Computed values

PET-MAD-S 1.6 (machine-learned potential) run on O6Ra2SZn in Fm-3m, No. 225 (remark: without LO-TO splitting) finished: highest zone-center phonon frequency = 587 cm-1
r²SCAN run on α-SnS in Pnma, -2.25% uniaxial strain along [010], other dimensions held (remark: without LO-TO splitting) finished: highest zone-center phonon frequency = 294 cm-1
HSE12s run on AuCa3N in Pm-3m, No. 221 (remark: without LO-TO splitting) finished: highest zone-center phonon frequency = 328 cm-1
PET-OMat-S (machine-learned potential) run on V2Pd8NiRu in C2/m, +2.4% uniaxial strain along [010] (remark: without LO-TO splitting) finished: highest zone-center phonon frequency = 230 cm-1
HSE06 run on YAgSeS in P3m1 (remark: without LO-TO splitting) finished: highest zone-center phonon frequency = 325 cm-1
PBEsol run on As2BaGeO8 in C2/m, No. 12, -3% biaxial strain in (001), no Poisson relaxation (remark: without LO-TO splitting) finished: highest zone-center phonon frequency = 918 cm-1
HSE06 run on Cu2GaAl3 in P-4m2 (remark: without LO-TO splitting) finished: highest zone-center phonon frequency = 308 cm-1
PBEsol run on BiTe in Fm-3m, No. 225, lattice parameters set to InTe values (remark: without LO-TO splitting) finished: highest zone-center phonon frequency = 134 cm-1; vs experiment: BiTe (P-3m1): highest zone-centre phonon 128 cm⁻¹ (film, Raman at room temperature)
MACE-MPA-0 (machine-learned potential) run on C11b Cr2Al in I4/mmm, +0.8% biaxial strain in the (110) plane (remark: without LO-TO splitting) finished: highest zone-center phonon frequency = 331 cm-1
HSE06 run on CsF6KP in P3m1, No. 156 (remark: without LO-TO splitting) finished: highest zone-center phonon frequency = 546 cm-1
PBEsol run on ordered Ga0.75Al0.25P0.25As0.75 in Pmm2, No. 25, ε_[010] = -0.75%, uniaxial (remark: without LO-TO splitting) finished: highest zone-center phonon frequency = 412 cm-1
HSE06+D3(BJ) run on GeHf2S4Se2 in Cm, No. 8, lattice parameters set to Hf2ZrS4Se2 values (remark: without LO-TO splitting) finished: highest zone-center phonon frequency = 364 cm-1
PET-OMat-S (machine-learned potential) run on TaN in P-62m (remark: without LO-TO splitting) finished: highest zone-center phonon frequency = 662 cm-1
PET-OMAD-S (machine-learned potential) run on TiTaN2 in P-3m1 (remark: without LO-TO splitting) finished: highest zone-center phonon frequency = 497 cm-1
PBEsol run on CdInIrRh in F-43m, No. 216 (remark: without LO-TO splitting) finished: highest zone-center phonon frequency = 189 cm-1
r²SCAN run on Co4Ga3Ge in P4/mmm, No. 123, [110] axis strained by +1%, remaining dimensions unchanged (remark: without LO-TO splitting) finished: highest zone-center phonon frequency = 247 cm-1